Formula; Space group; System; experiment; Functional; Volume [Å^3/atom]
TiV2ZnC2; P63/mmc; -; -; r²SCAN; 11.4
Hf2Zr3Ge5; No. 166; -; -; PBEsol; 19.6
HfTeS; No. 62; -; -; r²SCAN; 21.3
CsRh8Zn2Ga2As3; No. 123; -; -; r²SCAN; 17.2
LuAl23B48; R-3m; -; -; r²SCAN; 8.6
BaZn3O4; No. 11; -; -; HSEsol; 15.1
ZnBe3Se4; No. 156; -; -; HSE06; 18.5
SrAl2O4; No. 4; -; volume 13.71 Å³/atom (diffraction); r²SCAN+rVV10; 13.5
ErScAl; No. 139; -; -; r²SCAN; 24.8
CsThRu4As4; No. 123; -; -; r²SCAN; 21.6
Fe10Ga3Sb4; P63/m; -; -; r²SCAN; 15.4
Ti2BC; No. 47; without spin polarization; -; r²SCAN; 10.5
CuTa2O6; No. 65; -; -; r²SCAN+U+rVV10; 11.6
CsNaBa4Ta6O20; P4mm; -; -; r²SCAN+rVV10; 15.3
SbS; No. 15; -; -; r²SCAN+rVV10; 29.1
EuBi17Sb6Se35Br; No. 6; -; -; r²SCAN+rVV10; 29.4
Ga4As2O9; No. 10; -; -; r²SCAN; 12.1
Ta3InC2S2; P63/mmc; -; -; r²SCAN; 15.6
As2S9; No. 150; -; -; r²SCAN+rVV10; 42.1
Co2Ni2Ge; No. 166; -; -; r²SCAN; 11.3
Fe2VAl; No. 216; -; -; r²SCAN; 12.8
Cu24As7PoS31Br; No. 8; -; -; r²SCANh; 18.5
IrPd2Sb3; Pnma; -; -; r²SCAN; 20.3
Mn4ScN5; No. 166; -; -; r²SCAN; 9.6